Simulation summary

CoLi8O6 (P6_3cm, #185) (-1% [0001] uniaxial strain) was studied in PBE, where its lattice parameter a equals 5.501 Å, its lattice parameter c equals 10.79 Å, its D_calc equals 2.471 g/cm3, its mean nearest-neighbour (NN) spacing equals 1.900 Å, its minimum first-shell coordination distance d_min of O equals 1.750 Å and its distance from oxygen to the furthest atom in its first coordination sphere equals 2.168 Å.
PtNi7 (Fm-3m, #225) was studied in PBE, where its lattice parameter a equals 7.183 Å, its D_calc equals 10.86 g/cm3 and its mean nearest-neighbour (NN) spacing equals 2.540 Å.
Within PBE, Fe6V6NbC8 (P6/m, #175) is found to have a lattice parameter a of 9.092 Å and a lattice parameter c of 2.795 Å.
WHfO4 (P4/mmm, #123) (+1.5% [001] uniaxial strain) was studied in PBEsol, where its lattice parameter a equals 3.530 Å, its lattice parameter c equals 4.940 Å, its D_calc equals 11.50 g/cm3, its mean nearest-neighbour (NN) spacing equals 2.137 Å, its minimum first-shell coordination distance d_min of Hf equals 2.181 Å and its distance from hafnium to the furthest atom in its first coordination sphere equals 2.181 Å.
body-centered cubic tantalum (P = 3 GPa) was studied in PBEsol, where its lattice parameter a equals 3.267 Å, its D_calc equals 17.23 g/cm3, its mean nearest-neighbour (NN) spacing equals 2.830 Å, its minimum first-shell coordination distance d_min of Ta equals 2.830 Å, its distance from tantalum to the furthest atom in its first coordination sphere equals 2.830 Å and its volumetric change equals -1.368 %. Experimentally, Ta (Im-3m) at ambient pressure has a density of 16.6 g/cm³ (bulk). Experimentally, Ta (bcc, Im-3m) at ambient pressure has a = 3.3 Å (bulk).
Gd2SeCl4 (C2/c, #15) was studied in PBE+U, where its lattice parameter a equals 15.87 Å, its b equals 6.465 Å, its lattice parameter c equals 7.067 Å and its lattice angle β of the conventional cell equals 97.70 degrees.
vanadium dioxide (Imma, #74) was studied in PBEsol, where its lattice parameter a equals 3.795 Å, its b equals 5.864 Å, its lattice parameter c equals 8.368 Å, its D_calc equals 2.958 g/cm3 and its mean nearest-neighbour (NN) spacing equals 1.788 Å. Experimentally, VO2 (P21/c) has a density of 4.65 g/cm³.
WPCl (P-6m2, #187) (P = 1 GPa) was studied in PBE+D3(BJ), where its lattice parameter a equals 3.002 Å, its lattice parameter c equals 12.81 Å, its D_calc equals 8.313 g/cm3 and its mean nearest-neighbour (NN) spacing equals 2.500 Å.
RuNbLaKO6 (F-43m, #216) (+3% [111] uniaxial strain) was studied in PBEsol, where its lattice parameter a equals 7.921 Å, its D_calc equals 6.261 g/cm3, its mean nearest-neighbour (NN) spacing equals 2.113 Å, its minimum first-shell coordination distance d_min of Nb equals 1.962 Å, its distance from niobium to the furthest atom in its first coordination sphere equals 1.986 Å and its mean strain normal to the load axis equals -0.852 %.
TaNb4N5 (P-6m2) (+0.5% biaxial strain in the (0001) plane) was studied in PBEsol, where its lattice parameter a equals 2.947 Å, its lattice parameter c equals 14.27 Å, its D_calc equals 9.632 g/cm3, its mean nearest-neighbour (NN) spacing equals 2.219 Å, its minimum first-shell coordination distance d_min of Nb equals 2.219 Å and its distance from niobium to the furthest atom in its first coordination sphere equals 2.227 Å.
Within PBE+D3(BJ), W2Mo2Se7Te (P3m1) is found to have a lattice parameter a of 3.304 Å, a lattice parameter c of 25.77 Å, a D_calc of 8.451 g/cm3 and a mean nearest-neighbour (NN) spacing of 2.547 Å.
Within PBEsol, TlMgLi2 (Fm-3m, #225) is found to have a lattice parameter a of 6.660 Å, a D_calc of 5.454 g/cm3 and a mean nearest-neighbour (NN) spacing of 2.884 Å. When TlMgLi2 (Fm-3m) is measured, a = 6.803 Å (diffraction).